DFT results

Sc6Rh16Si7 in Fm-3m / r²SCAN / formation energy: -1.01 eV per atom
Si$_2$BC$_2$P in Cmc2$_1$, orthorhombic / r²SCAN / formation energy: -0.17 eV per atom
Sn$_4$Zr$_3$HfO$_{12}$ in P1, triclinic / r²SCAN / formation energy: -2.77 eV per atom
TaGe$_2$ in I4/mmm, tetragonal / r²SCAN / formation energy: -0.15 eV per atom
Ti4PdZn in P4/mmm / r²SCAN+rVV10 / formation energy: -0.32 eV per atom
Mg$_{18}$GeSe$_6$S$_{13}$ in R-3, rhombohedral / r²SCAN+rVV10 / formation energy: -1.54 eV per atom
L12 Pt$_3$Er / r²SCAN / formation energy: -1.16 eV per atom [experiment: formation enthalpy -370 kJ/mol (give or take 0.019, by direct synthesis calorimetry)]
MoTa$_2$Te$_2$S$_4$ in R-3m, rhombohedral / r²SCAN+rVV10 / formation energy: -0.89 eV per atom
Sc2HfTiIr4 in Pm / r²SCAN / formation energy: -1.03 eV per atom
HfBiS$_3$Cl in Pnma, orthorhombic / r²SCAN+rVV10 / formation energy: -1.27 eV per atom
Pd$_{14}$MnLiS$_{16}$ in Cm, monoclinic / r²SCAN / formation energy: -0.51 eV per atom
Th$_2$Al$_{16}$Cu$_{12}$TlNaO$_{48}$ in Fm-3, cubic / r²SCAN / formation energy: -2.25 eV per atom
W$_2$O$_9$B$_2$ in R-3c, rhombohedral / r²SCAN / formation energy: -2.32 eV per atom
Bi2Zr6O15 in P-1 / GGA-PBEsol / formation energy: -3.00 eV per atom
LiAl2SiB3O10 in P-1, no spin / r²SCAN / formation energy: -2.78 eV per atom
β-In$_2$Se$_3$ / r²SCAN+rVV10 / formation energy: -0.66 eV per atom [experiment: In2Se3 (phase not stated): formation enthalpy -345.6 kJ/mol (298 K)]
cherepanovite (RhAs) / DFT-LDA / formation energy: -0.51 eV per atom
Pt$_2$CuO$_3$ in Cccm, orthorhombic / r²SCAN / formation energy: -0.59 eV per atom
ScYSi in I4/mmm, tetragonal / GGA-PBEsol / formation energy: -0.71 eV per atom
BiHf$_6$Mg$_{29}$N$_4$ in P3m1, trigonal / r²SCAN / formation energy: -0.38 eV per atom
Ruddlesden-Popper SnBa$_2$O$_4$ in I4/mmm, tetragonal / r²SCAN+rVV10 / formation energy: -2.70 eV per atom
CsLa2AgSe4 in Cmcm / r²SCAN / formation energy: -1.83 eV per atom
InPrLa$_2$SbAs$_2$ in P4/nmm, tetragonal / r²SCAN / formation energy: -1.44 eV per atom
Ba$_4$N$_2$I in P2/m, monoclinic / r²SCAN+rVV10 / formation energy: -0.97 eV per atom